DFT-r2SCAN gives orthorhombic B₂NP (Pmn2₁) a wavenumber of the lowest-lying optical phonon at the Brillouin zone centre (negative if imaginary) of 238.4 cm⁻¹, a lattice thermal conductivity (κxx + κyy + κzz)/3 at 300 K of 54.84 W/m·K and an isotropic average of the lattice thermal conductivity tensor at 300 K in the absence of isotopic disorder of 57.77 W/m·K.
WC predicts that NiIn2 (Fm-3m) (-1% biaxial strain in the (001) plane) has a wavenumber of the lowest-lying optical phonon at the Brillouin zone centre (negative if imaginary) of 137.6 cm⁻¹.
DFT-r2SCAN predicts that Heusler Co₂GaMn (-1% biaxial strain in the (111) plane) has a wavenumber of the lowest-lying optical phonon at the Brillouin zone centre (negative if imaginary) of 232.3 cm⁻¹.
DFT-PBEsol gives rhombohedral MoO₆V₃ (R3) a wavenumber of the lowest-lying optical phonon at the Brillouin zone centre (negative if imaginary) of 205.5 cm⁻¹.
DFT-PBEsol predicts that TiGaSi (Cmcm) (at 6 GPa) has a wavenumber of the lowest-lying optical phonon at the Brillouin zone centre (negative if imaginary) of 120.3 cm⁻¹.
MACE-MPA-0+D3(BJ) (machine-learned potential) gives Al2SeS (P3m1) a wavenumber of the lowest-lying optical phonon at the Brillouin zone centre (negative if imaginary) of 22.27 cm⁻¹.
DFT-r2SCAN gives tetragonal beryllium telluride (P4₂/mnm) (-1% uniaxial strain along [110]) a wavenumber of the lowest-lying optical phonon at the Brillouin zone centre (negative if imaginary) of 22.99 cm⁻¹, a mean clamped-ion dielectric constant of 6.537 and a static refractive index n(0) averaged over directions of 2.557. Experiment gives unstrained BeTe (F-43m) an electronic permittivity of 6.9 and a refractive index of 2.65 (at 589 nm).
DFT (LDA) gives cubic Ge₄ScZr (F4̄3m) a wavenumber of the lowest-lying optical phonon at the Brillouin zone centre (negative if imaginary) of -72.09 cm⁻¹.